Computed values

| formula | space group | case | method | remark | result | experiment |
|---|---|---|---|---|---|---|
| trigonal ordered Ge0.75Si0.25(11-20) slab | P3m1, #156 | d_slab = 5.9 Å, hydrogen termination | DFT-PBEsol | - | surface energy γ relative to the bulk crystal and gas-phase H2 0.309 J/m² | - |
| Mo3IrCuAl3 | P3m1 | neutral Ir interstitial, 32-atom cell | DFT (LDA) | - | N(E) within ~0.4 eV of EF 0.599 states/eV per atom | - |
| SiC | P63/mmc | (10-10) surface, 7.5 Å film | non-SCC DFTB (tight binding) | - | surface energy σ 1.46 J/m² | SiC (hexagonal, P63mc): mean surface energy = 3 J/m² |
| trigonal Mg2ZnO3(10-10) slab | P-3m1, #164 | 5.2 Å thick | DFT-PBEsol | - | mean nearest-neighbour (NN) spacing 1.960 Å; vertical distance between the film's topmost and bottommost nuclei 4.426 Å; shortest interatomic distance d_min 1.895 Å | - |
| γ-TiAl | P4/mmm | - | DFT-r2SCAN | - | volume per atom 16.1 Å^3/atom | - |
| monoclinic HfVO4(001) slab | P21, #4 | 5.0 Å thick | DFT-HSE06 | - | calculated band gap 2.05 eV | - |
| orthorhombic AgInSn(010) slab | Amm2, #38 | 6.9 Å thick | DFT-PBEsol | - | surface energy σ 0.62 J/m² | - |
| rhombohedral CuCrS2(11-20) slab | R3m, #160 | 5.2 Å thick | DFT-r2SCAN | - | vacuum work function 5.21 eV | - |
| Ga2Te5 | I4/m | - | PET-OMat-S (machine-learned potential) | - | volume per atom 34.0 Å^3/atom | - |
| Fe | - | (001) film, ~7 Å thick, outermost Fe replaced by Mn | WC | - | magnetization M 2.45 μB/atom | - |
| tetragonal ordered HfGe0.5Si0.5O4 | I-4, #82 | - | PW91 | - | conduction-band effective mass 1.18 m0 | - |
| In3GaSe4 | Pm | - | HSEsol | - | calculated smallest direct gap 0.990 eV | - |
| BiInS3 | Cm | - | r2SCAN+D3(BJ) | - | mean In–neighbor distance (3 nearest neighbors) 2.559 Å | - |
| trigonal ordered ZrS1.5Te0.5 | P3m1, #156 | neutral vacant sulfur site (site 1 of 3), 24-atom simulation cell, with respect to the elemental phases | PET-OMat-S (machine-learned potential) | doubtful: it includes the strain energy of another functional's geometry | ΔEf 1.86 eV | - |
| rutile-type ZrO2 | - | - | DFT-r2SCAN | - | E_form -3.74 eV/atom | ZrO2 (phase not stated): formation enthalpy = -1095 kJ/mol (298 K) |
| rhombohedral Pb4SnSe4Te(11-20) slab | R3m, #160 | 4.3 Å thick | DFT-PBE | - | conduction band minimum below the vacuum level 3.30 eV | - |
| WMoSe4 | C2/m | sheet, 1 layer | DFT (LDA) | - | conduction band minimum below the vacuum level 3.92 eV | - |
| orthorhombic IrCuAl2 | Cmme, #67 | neutral copper antisite on the iridium site, 32-atom simulation cell | DFT-r2SCAN | - | average displacement of first-nearest-neighbor atoms away from the defect site 0.002 Å; max. displacement of host atoms 0.074 Å | - |
| tetragonal Ni2MnGa(100) slab | I4/mmm, #139 | 3.7 Å thick | DFT-PBEsol | - | surface energy σ 2.07 J/m² | - |
| marcasite-type CrSb2(001) slab | - | 6.3 Å thick | DFT-PBE | not the ground state | magnetization M 1.13 μB/atom | - |
| ordered GeTe0.25Se0.75 | - | sheet | DFT-PBE | - | ΔE_mix vs. isostructural 2D GeSe and 2D GeTe 8.395 meV/atom | - |
| 3R-WS2 | R3m, #160 | sheet, 1-layer slab | PBE+D3(BJ) | - | ionization potential 5.65 eV | WS2 (R3m): ionisation energy = 5.74 eV (film, 1 layer) |
| HfSiO4 | F-43m | neutral Hf vacancy, 24-atom cell, from the pure elements | AM05 | doubtful: it includes the strain energy of another functional's geometry | ΔEf 18.33 eV | - |
| WMoS2Se2 | Cm | sheet, 1 layer | GLLB-SC | - | directional harmonic mean hole mass ⟨1/mh*⟩⁻¹ 0.521 m0 | - |
| monoclinic RhCo(100) slab | C2/m, #12 | 12.5 Å thick | DFT-PBEsol | - | N(E) within ~0.2 eV of EF 1.395 states/eV per atom; spin polarisation of the electronic states near the Fermi level -3.75 %; largest on-site spin moment 1.872 μ_B | - |
| hexagonal HfNi2Sb(10-10) slab | P63/mmc, #194 | 11.0 Å thick | DFT-PBE | - | vacuum work function 3.82 eV | - |
| rhombohedral ordered Cd0.5Zn0.5Se0.5Te0.5(11-20) slab | R3m, #160 | 15.3 Å thick | revPBE+D3 | - | conduction band minimum below the vacuum level 3.90 eV | - |
| cubic Na3SbSe4 | I-43m, #217 | neutral vacant selenium site, 32-atom simulation cell | DFT-HSE06 | - | calculated largest eigenvalue gap in the neighborhood of the Fermi level 1.777 eV; calculated highest occupied to lowest unoccupied eigenvalue gap 1.777 eV | - |
| GeSiO4 | Cmmm | (010) surface, 15.3 Å film | DFT-r2SCAN | - | conduction band minimum below the vacuum level 4.92 eV | - |
| WMoO4 | Cm | sheet, 3 layers | HSEsol | - | conduction band minimum below the vacuum level 5.54 eV | - |
| C54 TiGe2(001) slab | Fddd, #70 | 6.6 Å thick | revPBE | - | N(E) within ~0.2 eV of EF 1.036 states/eV per atom | - |
| Cs2PtCl3F3 | Fmm2 | - | DFT-PBEsol | - | calculated largest eigenvalue gap in the neighborhood of the Fermi level 2.009 eV; calculated highest occupied to lowest unoccupied eigenvalue gap 2.009 eV | - |